First-principles data

Task: estimate the SevenNet-0+D3(BJ) (machine-learned potential) result for Bi3SbTe6 in No. 160.
Answer: mean atomic volume 33 Å³ per atom

Measurements on HBr (Cmc21) find a volume of 23.36 Å³/atom (diffraction).
Task: estimate the rev-vdW-DF2 result for hydrogen bromide phase III in No. 36.
Answer: mean atomic volume 22 Å³ per atom